{"compound": "CsCl-type AlRu", "system": "+2.4% (001) biaxial strain", "method": "MACE-MPA-0 (machine-learned potential)", "lowest optical phonon at the zone centre (negative if imaginary) [cm⁻¹]": 257.8}
{"compound": "AlGa2InS6", "space_group": "#146", "system": "+2.4% biaxial strain parallel to (0001), zero out-of-plane strain", "method": "GGA-PBEsol", "calculated smallest direct gap [eV]": 0.809}
{"compound": "Al3Ga2InN6", "space_group": "#156", "system": "-1.6% (11-20) biaxial strain", "method": "HSE06@PBE", "calculated smallest direct gap [eV]": 2.288}
{"compound": "AlGaIn2Sb4", "space_group": "#115", "method": "GGA-PBEsol", "remark": "doubtful: the gap is so narrow that the bands may be crossed or inverted", "calculated band gap [eV]": 0.1}
{"compound": "GeNa6Se", "space_group": "#187", "method": "LDA", "calculated band gap [eV]": 0.0}
{"compound": "GaHgSb2Zn", "space_group": "#10", "method": "PET-OMAD-S (machine-learned potential)", "remark": "without LO-TO splitting", "highest zone-center phonon frequency [cm-1]": 191}
{"compound": "Co3PtSi4", "space_group": "#146", "method": "SevenNet-l3i5 (machine-learned potential)", "shear modulus (Hill average) [GPa]": 48.30, "Young's modulus (Hill average) [GPa]": 135.3, "elastic constant C11 [GPa]": 303.2, "elastic constant C12 [GPa]": 189.8, "elastic constant C13 [GPa]": 189.0, "elastic constant C33 [GPa]": 311.7}
{"compound": "Se3TeTi2", "space_group": "#164", "system": "at the lattice parameters of Hf2Se3Te", "method": "LDA", "remark": "doubtful", "density of states within about 0.4 eV of the Fermi level [states/eV per atom]": 0.436}
{"compound": "MnNi2O3", "space_group": "P-3m1", "method": "CHGNet 0.3.0 (machine-learned potential)", "shear modulus (Hill average) [GPa]": 47.73, "Young's modulus (Hill average) [GPa]": 123.5, "elastic constant C11 [GPa]": 161.9, "elastic constant C12 [GPa]": 66.10, "elastic constant C13 [GPa]": 71.49, "elastic constant C33 [GPa]": 153.9}
{"compound": "C2PbTi4Zn", "space_group": "#187", "method": "MACE-MPA-0 (machine-learned potential)", "shear modulus (Hill average) [GPa]": 73.41, "Young's modulus (Hill average) [GPa]": 187.9, "elastic constant C11 [GPa]": 267.7, "elastic constant C12 [GPa]": 117.2, "elastic constant C13 [GPa]": 85.03, "elastic constant C33 [GPa]": 196.7}
{"compound": "InAlP2", "space_group": "P-4m2", "method": "GFN1-xTB (tight binding)", "bulk modulus [GPa]": 70}
{"compound": "WSeTe", "system": "sheet, +4.8% biaxial strain in its plane", "method": "MACE-MPA-0 (machine-learned potential)", "energy relative to the unstrained cell [meV/atom]": 67.07, "mean in-plane stress, positive in tension [N/m]": 6.002}
{"compound": "AsGa", "experiment": "bulk modulus = 75 GPa (cubic)", "method": "r²SCAN", "bulk modulus [GPa]": 74}
{"compound": "KLaO6Ti2", "space_group": "#123", "method": "GGA-PBE", "volume [Å³/atom]": 12}
{"compound": "Sc2Se2Te", "system": "atomically thin sheet, under an in-plane biaxial strain of +2.4%", "method": "PBE+SOC", "mean electron effective mass [m_e]": 0.96}
{"compound": "CoNiPt2Si4", "space_group": "#6", "method": "MS2", "remark": "doubtful: it includes the strain energy of another functional's geometry", "formation energy [eV/atom]": -0.5}
{"compound": "Y2Ga2AlInN6", "space_group": "P1", "system": "-1.5% uniaxial strain along [001]", "method": "LDA", "calculated band gap [eV]": 2.4}
{"compound": "Ag2Cu3NiSn2", "space_group": "#6", "system": "+3% biaxial strain parallel to (100), zero out-of-plane strain", "method": "GGA-PBE", "mean distance to the nearest neighbour [Å]": 2.713, "shortest distance from Sn to its first shell of neighbours [Å]": 2.685, "longest distance from Sn to its first shell of neighbours [Å]": 3.253}
{"compound": "Mn", "space_group": "#229", "experiment": "Mn (I-43m): ordered moment = 1.7 μB (for Mn)", "method": "r²SCAN", "remark": "not the ground state", "density of states within about 0.2 eV of the Fermi level [states/eV per atom]": 1.862, "mean Fermi velocity [10⁵ m/s]": 2.456, "spin polarisation near the Fermi level [%]": 76.56, "largest spin moment on one atom [μB]": 1.176}
{"compound": "LiSn2Zn", "space_group": "#164", "method": "LAK", "density of states within about 0.2 eV of the Fermi level [states/eV per atom]": 0.289, "mean Fermi velocity [10⁵ m/s]": 10.13}
{"compound": "CaCu5-type Cu5La", "method": "TPSS", "density of states within about 0.2 eV of the Fermi level [states/eV per atom]": 0.662}
{"compound": "Al4PSb3", "space_group": "#25", "system": "+2% biaxial strain parallel to (001), zero out-of-plane strain", "method": "MACE-MPA-0+D3(BJ) (machine-learned potential)", "remark": "without LO-TO splitting", "highest zone-center phonon frequency [cm-1]": 364}
{"compound": "PtTe", "space_group": "R-3m", "experiment": "a = 3.953, c = 19.794 Å (single crystal, 200 K, single-crystal X-ray diffraction)", "method": "rev-vdW-DF2", "lattice constant a [Å]": 3.986, "lattice constant c [Å]": 20.21, "density [g/cm³]": 11.56, "mean distance to the nearest neighbour [Å]": 2.621}
{"compound": "Fe6SiZn", "space_group": "#10", "system": "uniaxial strain ε = +0.8% along [100]", "method": "GGA-PBE", "volume [Å³/atom]": 12}